{"formula": "RTP (RbTiO(PO4))", "xc": "PBE+D3", "elastic constant C33 [GPa]": 157, "elastic constant C44 [GPa]": 52.2, "elastic constant C66 [GPa]": 43.9}
{"formula": "V2AlC MAX phase", "sg": "P63/mmc", "xc": "r²SCANh", "elastic constant C33 [GPa]": 353, "elastic constant C44 [GPa]": 161, "elastic constant C66 [GPa]": 134}
{"formula": "rock-salt HfN", "sg": "Fm-3m", "experimental value": "C44 = 150 GPa (295 K, neutron scattering)", "xc": "rVV10", "elastic constant C33 [GPa]": 562, "elastic constant C44 [GPa]": 106, "elastic constant C66 [GPa]": 106}
{"formula": "alpha-Ti3SiC2", "xc": "MS2", "elastic constant C33 [GPa]": 383, "elastic constant C44 [GPa]": 164, "elastic constant C66 [GPa]": 150}
{"formula": "Be4Si2O7(OH)2", "sg": "Cmc2_1, orthorhombic", "xc": "revPBE", "elastic constant C33 [GPa]": 217, "elastic constant C44 [GPa]": 83.9, "elastic constant C66 [GPa]": 59.9}
{"formula": "DyVO4", "sg": "I4_1/amd, tetragonal", "experimental value": "C66 = 15 GPa (tetragonal I4_1/amd, 298 K, Brillouin scattering)", "xc": "B3LYP", "elastic constant C33 [GPa]": 314, "elastic constant C44 [GPa]": 49.3, "elastic constant C66 [GPa]": 20.3}
{"formula": "GGG (Gd3Ga5O12)", "experimental value": "C44 = 89.7 GPa (garnet, single crystal, 298 K)", "xc": "optB86b-vdW", "elastic constant C33 [GPa]": 263, "elastic constant C44 [GPa]": 82.2, "elastic constant C66 [GPa]": 82.2}
{"formula": "CeRhAs", "sg": "Pnma, orthorhombic", "xc": "revPBE+D3", "elastic constant C33 [GPa]": 231, "elastic constant C44 [GPa]": 61.4, "elastic constant C66 [GPa]": 52.5}
{"formula": "BeAl2O4", "sg": "Pnma, orthorhombic", "xc": "rVV10", "elastic constant C33 [GPa]": 482, "elastic constant C44 [GPa]": 132, "elastic constant C66 [GPa]": 127}
{"formula": "rock-salt NaF", "sg": "Fm-3m", "experimental value": "C44 = 28.1 GPa (rocksalt)", "xc": "optB86b-vdW", "elastic constant C33 [GPa]": 106, "elastic constant C44 [GPa]": 27.3, "elastic constant C66 [GPa]": 27.3}
{"formula": "pyrite FeS2", "experimental value": "C44 = 105.2 GPa (pyrite, single crystal, 298 K)", "xc": "B3LYP", "elastic constant C33 [GPa]": 300, "elastic constant C44 [GPa]": 105, "elastic constant C66 [GPa]": 105}
{"formula": "CuSe3Br", "sg": "Pmna, orthorhombic", "xc": "rev-vdW-DF2", "elastic constant C33 [GPa]": 61.7, "elastic constant C44 [GPa]": 14.9, "elastic constant C66 [GPa]": 10.3}
{"formula": "PrAlO3", "sg": "R-3c", "xc": "LAK", "elastic constant C33 [GPa]": 431, "elastic constant C44 [GPa]": 128, "elastic constant C66 [GPa]": 131}
{"formula": "zinc-blende BP", "sg": "F-43m, cubic", "experimental value": "C44 = 160 GPa (zincblende, 298 K, Brillouin scattering)", "xc": "AM05", "elastic constant C33 [GPa]": 346, "elastic constant C44 [GPa]": 189, "elastic constant C66 [GPa]": 189}
{"formula": "hexagonal close-packed Ru", "experimental value": "C33 = 624 GPa (hcp, 300 K), C44 = 189.2 GPa (hexagonal, single crystal, 293 K, ultrasonic), C66 = 191.3 GPa (hcp, single crystal, 173 K)", "xc": "vdW-DF-cx", "elastic constant C33 [GPa]": 701, "elastic constant C44 [GPa]": 203, "elastic constant C66 [GPa]": 209}
{"formula": "zinc-blende AlP", "xc": "AM05", "elastic constant C33 [GPa]": 127, "elastic constant C44 [GPa]": 60.3, "elastic constant C66 [GPa]": 60.3}
{"formula": "tetragonal zircon BiVO4", "xc": "AM05", "elastic constant C33 [GPa]": 278, "elastic constant C44 [GPa]": 35.9, "elastic constant C66 [GPa]": 11.8}
{"formula": "CeB6", "sg": "Pm-3m", "experimental value": "C44 = 81 GPa (experiment of Lüthi et al. 1984)", "xc": "optB88-vdW", "elastic constant C33 [GPa]": 474, "elastic constant C44 [GPa]": 78.9, "elastic constant C66 [GPa]": 78.9}
{"formula": "Eu", "sg": "Im-3m", "xc": "revPBE+D3", "elastic constant C33 [GPa]": 17.7, "elastic constant C44 [GPa]": 19.5, "elastic constant C66 [GPa]": 19.5}
{"formula": "α-MoSi2", "sg": "I4/mmm, tetragonal", "experimental value": "C33 = 514.5 GPa, C44 = 207 GPa (C11b, single crystal, 0 K values), C66 = 193.6 GPa", "xc": "LDA", "elastic constant C33 [GPa]": 538, "elastic constant C44 [GPa]": 209, "elastic constant C66 [GPa]": 205}
{"formula": "wurtzite BeO", "sg": "P6_3mc, hexagonal", "experimental value": "C33 = 494 GPa (bromellite), C44 = 147.7 GPa (wurtzite, 298 K, ultrasonic), C66 = 167 GPa (from X-ray data)", "xc": "r²SCANh", "elastic constant C33 [GPa]": 510, "elastic constant C44 [GPa]": 152, "elastic constant C66 [GPa]": 171}
{"formula": "trigonal Mg3Bi2", "xc": "PBE+D3", "elastic constant C33 [GPa]": 76.0, "elastic constant C44 [GPa]": 17.8, "elastic constant C66 [GPa]": 15.1}
{"formula": "paraelectric SbSI", "xc": "HSEsol", "elastic constant C33 [GPa]": 23.3, "elastic constant C44 [GPa]": 18.3, "elastic constant C66 [GPa]": 6.8}
{"formula": "cubic Laves phase ZrMo2", "xc": "LDA", "elastic constant C33 [GPa]": 278, "elastic constant C44 [GPa]": 64.8, "elastic constant C66 [GPa]": 64.8}